Calculated properties

Crystal & Symmetry & System & Method & Remark & Result & expt. \\
\hline
N2 Si1 Zn1 (11-20) & R3m & slab thickness = 6.1 Å & PBEsol+D3(BJ) & - & electron affinity (EA) 4.32 eV & - \\
HgZnS2 & R3m & neutral O interstitial, 28-atom cell, from the pure elements & SCAN & doubtful: it includes the strain energy of another functional's geometry & energy of formation -0.42 eV & - \\
In3PAsSb & Imm2 & (010) surface, 8.9 Å film & PBEsol & doubtful: it includes the strain energy of another functional's geometry & γ_surf 0.49 J/m2 & - \\
D019 Mg3Al & - & - & r2SCAN & - & DOS within ~0.4 eV of EF 0.414 states/eV per atom & - \\
ordered SnS0.5Se0.5 & Pmc21 & 2D slab, N = 3 layers & rev-vdW-DF2 & - & cleavage energy 0.49 J/m2 & - \\
cubic ScN (001) & - & slab thickness = 11.2 Å & vdW-DF2 & - & E_vac − E_VBM 3.66 eV & - \\
Ba1 Mg2 Pb1 Sb1 & Pmm2 & - & PW91 & - & DOS within ~0.4 eV of EF 0.213 states/eV per atom & - \\
Nb1 O2 & I41/a & - & PBE0@PBE & - & theoretical max. energy gap near EF 2.370 eV; theoretical energy gap between occupied and unoccupied states 1.752 eV & Nb1 O2 (distorted rutile (low-temperature tetragonal), I41/a): band gap 0.57 eV (film, 20 nm, FTIR reflectance and transmittance) \\
2H-CuAlO2 (11-20) & P63/mmc & slab thickness = 7.1 Å & RPBE & - & theoretical minimum direct band gap 1.584 eV & - \\
Al1 N1 (110) & Fm-3m & slab thickness = 17.2 Å & PBEsol & - & γ_surf 3.38 J/m2 & - \\
beta-Cu2P2O7 & C2/m & (110) surface, 10.4 Å film & PBE & - & E_vac − E_VBM 6.61 eV & - \\
ordered Hf0.5Zr0.5Se2 & C2/m & 2D slab, 1L & PBE0@PBE & - & electron affinity (EA) 4.43 eV & - \\